{"compound": "3R-TaS2", "system": "-3% uniaxial strain along [0001]", "method": "HSE06+D3(BJ)", "remark": "without LO-TO splitting", "highest zone-center phonon frequency [cm⁻¹]": 430, "measured": "unstrained TaS2 (2H, P63/mmc): highest zone-centre phonon = 404 cm⁻¹ (single crystal, 300 K, Raman spectroscopy)"}
{"compound": "B-type Lu2O3", "method": "DFT-PBEsol", "calculated smallest direct gap [eV]": 3.928, "measured": "Lu2O3 (cubic, Ia-3): band gap = 5.8 eV"}
{"compound": "orthorhombic Al4S4TeSe", "space_group": "Imm2", "method": "SOGGA", "remark": "doubtful: it includes the strain energy of another functional's geometry", "formation energy [eV per atom]": -0.85}
{"compound": "orthorhombic ZrTa2C2", "space_group": "Immm", "method": "HSEsol", "density of states within about 0.2 eV of the Fermi level [states/eV per atom]": 0.252}
{"compound": "orthorhombic ZnHg3S4", "space_group": "Amm2", "method": "hybrid DFT (HSE06)", "volume [Å³ per atom]": 25.6}
{"compound": "Ta2CN", "space_group": "P-3m1", "method": "hybrid DFT (HSE06)", "formation energy [eV per atom]": -0.64}
{"compound": "tetragonal BeCdZn2S4", "space_group": "I-42m", "method": "DFT (r2SCAN)", "volume [Å³ per atom]": 19.3}
{"compound": "tetragonal ScAu2Zn", "space_group": "P4/mmm", "method": "DFT-PBEsol", "formation energy [eV per atom]": -0.58}
{"compound": "hexagonal CaPtAl", "space_group": "P-62m", "method": "DFT-PBEsol", "calculated band gap [eV]": 0.00}
{"compound": "beta-KrF2", "space_group": "P42/mnm", "system": "at 2 GPa", "method": "BEEF-vdW", "volume [Å³ per atom]": 20.0}
{"compound": "rhombohedral Sc2TeS", "space_group": "R3m", "system": "+1% biaxial strain in the (11-20) plane", "method": "BEEF-vdW", "mean Fermi velocity [10⁵ m/s]": 2.602, "energy relative to the unstrained cell [meV/atom]": 2.000, "mean in-plane stress, positive in tension [GPa]": 1.549}
{"compound": "orthorhombic PtAu", "space_group": "Pmmn", "method": "DFT (r2SCAN)", "density [g/cm³]": 19.91, "mean distance to the nearest neighbour [Å]": 2.803, "lattice constant a [Å]": 2.837, "lattice constant b [Å]": 4.025, "lattice constant c [Å]": 5.728, "shortest distance from Au to another atom [Å]": 2.803}
{"compound": "InB4N5", "space_group": "I-4m2", "method": "GW (G₀W₀@r²SCAN)", "calculated band gap [eV]": 2.78}
{"compound": "Hg2Zn2Se3Te", "space_group": "Cm", "method": "PET-MAD-S 1.6 (machine-learned potential)", "volume [Å³ per atom]": 27.5}
{"compound": "tetragonal Cu2GaBS4", "space_group": "I-4", "system": "+4.5% uniaxial strain along [100]", "method": "DFT (r2SCAN)", "energy relative to the unstrained cell [meV/atom]": 9.218, "uniaxial stress, positive in tension [GPa]": 4.127}
{"compound": "PtPd2", "space_group": "P-3m1", "method": "DFT (r2SCAN)", "resistivity at 300 K [μΩ cm]": 10.4}
{"compound": "TiV3C2N2", "space_group": "I4/mmm", "method": "DFT-PBEsol", "bulk modulus [GPa]": 324}
{"compound": "tetragonal NaLiCdSnTe4", "space_group": "I-4", "method": "SOGGA11", "calculated band gap [eV]": 1.83}
{"compound": "monoclinic KTlTeSe4", "space_group": "Cm", "system": "+2.4% biaxial strain in the (001) plane", "method": "PET-OMat-S (machine-learned potential)", "volume [Å³ per atom]": 32.2}
{"compound": "orthorhombic ZnGa2O4", "space_group": "Imma", "method": "PET-OMat-S (machine-learned potential)", "volume [Å³ per atom]": 10.7}
{"compound": "AuBiO2", "space_group": "P21/m", "method": "DFT-PBEsol", "formation energy [eV per atom]": -0.77}
{"compound": "cubic Cu3Si", "space_group": "Pm-3m", "system": "on the lattice of Ni3Si", "method": "DFT-PBEsol", "density of states within about 0.2 eV of the Fermi level [states/eV per atom]": 0.250, "mean Fermi velocity [10⁵ m/s]": 10.21, "Drude plasma energy (mean over directions) [eV]": 8.398, "resistivity times mean free path, ρλ (mean over directions) [10⁻¹⁶ Ω m²]": 7.491}
{"compound": "tetragonal Zr2Si2TeSe", "space_group": "P4mm", "system": "+1% biaxial strain in the (110) plane", "method": "DFT (r2SCAN)", "remark": "without LO-TO splitting", "highest zone-center phonon frequency [cm⁻¹]": 337}
{"compound": "tetragonal YHfAs", "space_group": "P4/nmm", "method": "DFT (r2SCAN)", "resistivity at 300 K [μΩ cm]": 37.7}